[PBEsol] CuAgLa2 (No. 38): resistivity at 300 K = 76.7 μΩ cm
[PBEsol] YAu2AgGa2 (P-3m1): resistivity at 300 K = 30.1 μΩ cm
[PBEsol] Hf2Ge (No. 140): resistivity at 300 K = 21.9 μΩ cm [measured: resistivity 40 μΩ cm (polycrystal, 293 K, four-probe)]
[PBEsol] SrCa2Ga (P4/mmm): resistivity at 300 K = 34.9 μΩ cm
[r2SCAN] AlCa2Sr (No. 99): resistivity at 300 K = 33.9 μΩ cm
[PBEsol] Al3AgRu4Ti2 (No. 99): resistivity at 300 K = 21.6 μΩ cm
[PBEsol] Ti2MoAl (Fm-3m): resistivity at 300 K = 37.2 μΩ cm
[PBEsol] InAu3Zr4 (No. 123): resistivity at 300 K = 25.9 μΩ cm
[r2SCAN] MoWGeSi3 (No. 38): resistivity at 300 K = 14.3 μΩ cm
[r2SCAN] InCu6Sb (No. 187): resistivity at 300 K = 11.0 μΩ cm
[PBEsol] rock-salt niobium monocarbide (No. 225), +1% biaxial strain in the (110) plane: resistivity at 300 K = 19.6 μΩ cm [measured: unstrained NbC (Fm-3m): resistivity 19 μΩ cm]
[PBEsol] GaHf4GeC2 (No. 187): resistivity at 300 K = 20.6 μΩ cm
[PBEsol] IrPtAl2 (Cmme), on the lattice of IrCuAl2: resistivity at 300 K = 20.9 μΩ cm
[PBEsol] ScIn2Al (P4/mmm), on the lattice of YIn2Al: resistivity at 300 K = 17.5 μΩ cm
[PBEsol] Mo2ZrHf (No. 225) (remark: doubtful): resistivity at 300 K = 31.6 μΩ cm
[PBEsol] Ir3Ru (No. 47): resistivity at 300 K = 5.7 μΩ cm
[PBEsol] FeB-type TiSi (Pnma): resistivity at 300 K = 19.6 μΩ cm [measured: resistivity 63 μΩ cm (orthorhombic)]
[r2SCAN] TiTaN2 (No. 51), on the lattice of TaMoN2: resistivity at 300 K = 30.2 μΩ cm
[r2SCAN] HfTiCN (R3m): resistivity at 300 K = 14.6 μΩ cm
[PBEsol] Ta2WTiC2 (Pm): resistivity at 300 K = 34.3 μΩ cm
[r2SCAN] cubic dititanium carbide: resistivity at 300 K = 27.7 μΩ cm
[r2SCAN] NbTaTi2C4 (No. 25): resistivity at 300 K = 19.0 μΩ cm
[PBEsol] Mg3PtZn3Ge2 (P-62m): resistivity at 300 K = 13.6 μΩ cm
[PBEsol] Cu2Mo (No. 139), on the lattice of NbCu2: resistivity at 300 K = 14.6 μΩ cm